Q: What does PET-OMat-S (machine-learned potential) give for TaAu (P4/mmm)?
A: The bulk modulus B is 192 GPa.

Q: What does AM05 give for ordered Ge0.9Sn0.1 (I-4)?
A: The average volume per atom is 24.3 Å³ per atom.

Task: estimate the DFT (LDA) result for Ca2Ir2Al (Immm) (remark: doubtful: it includes the strain energy of another functional's geometry).
Answer: formation energy from the elements -0.62 eV per atom

Q: What does rSCAN give for Mg2CdPbSeTe3 (Pm)?
A: The directionally averaged hole effective mass (harmonic mean) is 0.655 m_e.

Q: What does r²SCAN+rVV10 give for B11 TiAu (P4/nmm) (-3% biaxial strain in the (110) plane)?
A: The reflectivity at 589 nm is 53.90 %, the index of refraction n for 589 nm light is 3.667, the 589 nm extinction coefficient is 3.168, the index of refraction n for 193 nm light is 1.524 and the 193 nm extinction coefficient is 2.524.

Task: estimate the DFT-HSE06 result for 14H-SiC.
Answer: computed band gap 2.70 eV
In experiments on SiC (4H), the band gap is 3.2 eV (approximate value).

Q: What does DFT-r2SCAN give for NpGa3 (P4/mmm) (+0.75% uniaxial strain along [110]) (remark: not the ground state)?
A: The magnetization M is 0.00 μ_B/atom.

Task: estimate the DFT-PBEsol result for NaNdO2 (R-3m).
Answer: near-Fermi-level density of states (DOS, window half-width ≈ 0.2 eV) 1.083 states/eV per atom, ⟨vF⟩ 0.720 10⁵ m/s, spin polarisation near the Fermi level 100 % and largest atomic spin magnetic moment 2.837 μB

Task: estimate the DFT (LDA) result for NbS2 (Pa-3).
Answer: near-Fermi-level density of states (DOS, window half-width ≈ 0.4 eV) 0.931 states/eV per atom, relative energy vs. the R3m polymorph 413.4 meV atom⁻¹, GH 29.04 GPa, Hill Young's modulus EH 81.40 GPa, polycrystalline Poisson's ratio ν (Hill average) 0.402 and speed of sound (longitudinal, polycrystalline) 6.042 km/s

Q: What does r²SCAN+D3(BJ) give for C7H4Br2O (P2_1/m)?
A: The average volume per atom is 12.7 Å³ per atom.
Measurements on it find a volume of 12.96 Å³/atom (123 K, diffraction).

Task: estimate the DFT-r2SCAN result for ordered In0.25Al0.75As0.75Sb0.25 (Amm2).
Answer: CBM effective mass 0.10 m_e

Q: What does DFT-HSE06 give for β-Nb2C (-3% uniaxial strain along [11-20])?
A: The computed band gap is 0.00 eV.
In the lab, unstrained NbC0.5 (alloy, orthorhombic) shows a band gap of 0 eV (a metal, no gap).

Q: What does DFT-r2SCAN give for Ti3MoCoAl5 (P4mm)?
A: The near-Fermi-level density of states (DOS, window half-width ≈ 0.2 eV) is 0.660 states/eV per atom.

Task: estimate the DFT-HSE06 result for ordered CuCNSe0.5S0.5 (P3m1).
Answer: threshold energy for strong absorption (10 per micrometer) 4.173 eV, reflectivity at 589 nm 14.13 %, index of refraction n for 589 nm light 2.205, 589 nm extinction coefficient 0.000, index of refraction n for 193 nm light 1.559 and 193 nm extinction coefficient 1.201

Q: What does MACE-MPA-0 (machine-learned potential) give for Ti3Nb3CN5 (P3m1)?
A: The GH is 132.8 GPa, the Hill Young's modulus EH is 345.4 GPa, the elastic stiffness coefficient c11 is 458.2 GPa, the elastic stiffness coefficient c12 is 187.3 GPa, the elastic stiffness coefficient c13 is 223.0 GPa and the elastic stiffness coefficient c33 is 415.4 GPa.

Task: estimate the HSE12s result for PbPtN (P4_2/mmc).
Answer: near-Fermi-level density of states (DOS, window half-width ≈ 0.2 eV) 0.271 states/eV per atom

Q: What does rSCAN give for CaNi3SiGe3O12 (R-3) (remark: doubtful: it includes the strain energy of another functional's geometry)?
A: The formation energy from the elements is -1.91 eV per atom.

Task: estimate the DFT-HSE06 result for tetragonal SrCuO2 (-3.6% biaxial strain in the (100) plane, other dimensions held).
Answer: computed band gap 0.00 eV
Experiment gives unstrained SrCuO2 (phase not stated) an optical gap of 1.8 eV (charge-transfer gap).

Task: estimate the DFT-PBEsol result for K2HgSiTe4 (P4/nbm) (P-42m order with 100% unlike pairs).
Answer: Γ-point frequency of the computational cell's topmost phonon branch 341.7 cm-1, energy relative to the ordered I-42m structure 11.27 meV atom⁻¹ and directionally averaged hole effective mass (harmonic mean) 1.085 m_e

Task: estimate the MACE-MPA-0 (machine-learned potential) result for ordered HgS0.25Se0.25Te0.5 (I-4) (+0.8% biaxial strain in the (100) plane).
Answer: average volume per atom 33.1 Å³ per atom

Q: What does DFT-PBEsol give for Na2MgSnCl6 (R3)?
A: The elastic stiffness coefficient c33 is 41.24 GPa, the elastic stiffness coefficient c44 is 14.41 GPa, the polycrystalline Poisson's ratio ν (Hill average) is 0.337, the speed of sound (longitudinal, polycrystalline) is 4.108 km/s, the polycrystalline transverse sound velocity is 2.039 km/s and the θD^el is 233.7 K.

Q: What does DFT (LDA) give for AuNbN2 (R-3m) (remark: without LO-TO splitting)?
A: The top zone-centre optical mode is 759 cm-1.

Task: estimate the SevenNet-l3i5 (machine-learned potential) result for Ta2MnPt9 (P4/mmm).
Answer: elastic stiffness coefficient c44 58.94 GPa, polycrystalline Poisson's ratio ν (Hill average) 0.381, speed of sound (longitudinal, polycrystalline) 4.034 km/s, polycrystalline transverse sound velocity 1.770 km/s and θD^el 236.4 K

Task: estimate the rVV10 result for InSc3STe5 (Cm).
Answer: formation energy from the elements -1.04 eV per atom

Q: What does DFT-r2SCAN give for IrGe (C2/m)?
A: The bulk modulus B is 201 GPa.

Q: What does SevenNet-0 (machine-learned potential) give for MnFe5Pd2 (Pmmm) (-2% biaxial strain in the (001) plane)?
A: The ΔE vs. the undeformed cell is 1.979 meV atom⁻¹ and the mean biaxial stress (tension positive) is -0.592 GPa.

Q: What does PET-OMat-S (machine-learned potential) give for Pd4Ni3Sn2 (C2/m)?
A: The formation energy from the elements is -0.29 eV per atom.

Q: What does DFT-r2SCAN give for ZnNi5 (Cmmm)?
A: The average volume per atom is 10.8 Å³ per atom.

Q: What does EV93 give for Sr2Y2O2S3 (C2/m) (remark: doubtful)?
A: The CBM effective mass is 0.81 m_e.

Q: What does MN12-SX give for Mo2CrSi6 (C222)?
A: The computed band gap is 0.70 eV.

Task: estimate the PET-OMat-S (machine-learned potential) result for Zr2TaSb (P4/mmm).
Answer: formation energy from the elements -0.32 eV per atom

Task: estimate the PET-OMat-S+D3(BJ) (machine-learned potential) result for ordered Cd0.5Zn0.5Se0.25Te0.75 (Amm2).
Answer: GH 16.86 GPa, Hill Young's modulus EH 45.04 GPa, Γ-point frequency of the computational cell's topmost phonon branch 188.1 cm-1, energy relative to the ordered Fmm2 structure 6.681 meV atom⁻¹, polycrystalline Poisson's ratio ν (Hill average) 0.336 and speed of sound (longitudinal, polycrystalline) 3.462 km/s